DFT results

At the PBE level, Li2Pd3SC8 (R-3m, #166) (on the lattice of Li2Pd3SO8) shows a mean distance to the nearest neighbour of 1.941 Å and a mean distance from the C site to its first shell of neighbours of 1.965 Å.
At the PBEsol level, InSb (R-3m) (at 2 GPa) shows a volume of 25.3 Å³ per atom. Experimentally, InSb (F-43m) at ambient pressure has a volume of 34.12 Å³/atom (diffraction).
At the LDA level, Co2Ni5Al7 (P2/m, #10) (-1.2% biaxial strain in the (010) plane) shows a longest distance from Al to its first shell of neighbours of 2.848 Å and a strain normal to the (010) plane of 1.701 %.
At the PBE level, B2 RhMg (remark: doubtful) shows a mean Fermi velocity of 4.689 10⁵ m/s.
According to r2SCAN, LiNi (Pm-3m, #221) has a density of states within about 0.2 eV of the Fermi level of 0.690 states/eV per atom.
According to PBEsol, GeSiCSn (P3m1, #156) (at 4 GPa) (remark: doubtful: the average over energy may be far from the value at the Fermi level itself, and can even change the other way) has a density of states within about 0.4 eV of the Fermi level of 0.199 states/eV per atom.
At the AM05 level, Mg2SnSiO6 (Cc, #9) (on the lattice of Mg2GeSiO6) (remark: doubtful) shows a hole mass (harmonic mean over directions) of 2.529 m_e.
According to PET-MAD-S 1.6 (machine-learned potential), Y4Sc3InN8 (P2/m, #10) (-1% uniaxial strain along [001]) has a volume of 13.1 Å³ per atom.